At the r²SCAN level, MoPO₄ [No. 63] (remark: not the ground state) shows a largest spin moment on one atom of 1.988 μB.

According to GGA-PBEsol, the (100) surface of NpOS [P4/nmm] (3.7 Å film) has a largest spin moment on one atom of 2.608 μB.

According to r²SCAN, Ac₂MnNiO₆ [No. 12] has a largest spin moment on one atom of 2.791 μB.

At the r²SCAN-L level, Cu3P2O8 [R3] (remark: not the ground state) shows a largest spin moment on one atom of 0.648 μB. When Cu3P2O8 (P-1) is measured, the ordered moment is 0.68 μB (for Cu).

According to r²SCAN, stannite-type Cu₂CoSnSe₄ has a largest spin moment on one atom of 2.312 μB.

At the r²SCAN+rVV10 level, the Co₂PtNi₃Al₆ (1 0 0) surface [No. 10] (6.1 Å thick film) shows a largest spin moment on one atom of 1.248 μB.

At the TASK level, Ba2CoReO6 [Fm-3m] (remark: not the ground state; doubtful) shows a largest spin moment on one atom of 2.603 μB.

At the r²SCAN level, fluorite NpO₂ shows a largest spin moment on one atom of 2.694 μB.